First-principles data

| Crystal | Space group | Case | Method | Remark | Result | observed |
|---|---|---|---|---|---|---|
| D023 TiAl3 | - | - | PBE | - | V/N 15.8 Å³ per atom | - |
| Sn4GeS3Te2 | Cm | +4.5% uniaxial strain along [010], other dimensions held | PET-MAD-S 1.6 (machine-learned potential) | doubtful: it relaxed to a cell whose proportions differ from the given one's by over 8% | energy difference ΔE with respect to the unstrained lattice 11.49 meV per atom; uniaxial stress (tension positive) 2.858 GPa | - |
| monoclinic Ag5CuSn2 | #6 | -0.5% uniaxial strain along [001] | LDA | - | longest Cu–X distance (X = first-shell neighbor) 2.952 Å; ⟨ε_⊥⟩ 0.217 % | - |
| monoclinic Mg5ZnS6 | #12 | +2% uniaxial strain along [100], other dimensions held | r2SCAN | - | hole effective mass m_h* harmonically averaged over directions 0.725 m_e; energy difference ΔE with respect to the unstrained lattice 3.530 meV per atom; uniaxial stress (tension positive) 3.179 GPa | - |
| hexagonal Nd5Co21B4 | #191 | - | PBE | - | formation enthalpy -0.18 eV atom⁻¹ | - |
| B1 CsI | - | +1.5% biaxial strain in the (001) plane | MACE-MPA-0 (machine-learned potential) | - | V/N 59.5 Å³ per atom | unstrained CsI (Pm-3m): volume 47.62 Å³/atom (diffraction) |
| monoclinic B6N5P | #8 | +2% biaxial strain in the (010) plane, other dimensions held | GFN1-xTB (tight binding) | doubtful | average electron effective mass 3.72 m_e | - |
| rhombohedral Mg2LaSbO6 | #148 | - | revTPSS | doubtful: it includes the strain energy of another functional's geometry | formation enthalpy -2.46 eV atom⁻¹ | - |